{"compound": "HfZnN2", "space_group": "P3m1", "method": "evGW0 from r²SCAN", "smallest direct gap from eigenvalue self-consistent GW0 [eV]": 3.85}
{"compound": "NbBiO4", "space_group": "C2/c", "method": "evGW0 from r²SCAN", "smallest direct gap from eigenvalue self-consistent GW0 [eV]": 4.17, "measured": "NbBiO4 (P-1): band gap 3.36 eV (powder, diffuse reflectance)"}
{"compound": "Mg2SeS", "space_group": "P4/mmm", "method": "evGW0 from r²SCAN", "smallest direct gap from eigenvalue self-consistent GW0 [eV]": 4.26}
{"compound": "GaInSe3", "space_group": "P3m1", "method": "evGW0 from r²SCAN", "smallest direct gap from eigenvalue self-consistent GW0 [eV]": 1.65}
{"compound": "Sc2SeS2", "space_group": "Immm", "method": "evGW0 from r²SCAN", "smallest direct gap from eigenvalue self-consistent GW0 [eV]": 3.27}
{"compound": "AlBe2LiS4", "space_group": "I-4", "method": "evGW0 from r²SCAN", "smallest direct gap from eigenvalue self-consistent GW0 [eV]": 5.21}
{"compound": "Sn2Rb2O3", "space_group": "I213", "method": "evGW0 from r²SCAN", "smallest direct gap from eigenvalue self-consistent GW0 [eV]": 3.08}
{"compound": "Al2ZnGeN4", "space_group": "Pmn21", "method": "evGW0 from r²SCAN", "smallest direct gap from eigenvalue self-consistent GW0 [eV]": 5.09}
{"compound": "elpasolite Cs2NaYF6", "space_group": "Fm-3m", "method": "evGW0 from r²SCAN", "smallest direct gap from eigenvalue self-consistent GW0 [eV]": 11.94}
{"compound": "Pb8InCs5", "space_group": "R-3m", "method": "evGW0 from r²SCAN", "smallest direct gap from eigenvalue self-consistent GW0 [eV]": 0.92}
{"compound": "PdIBr", "space_group": "I-4", "method": "evGW0 from r²SCAN", "smallest direct gap from eigenvalue self-consistent GW0 [eV]": 1.91}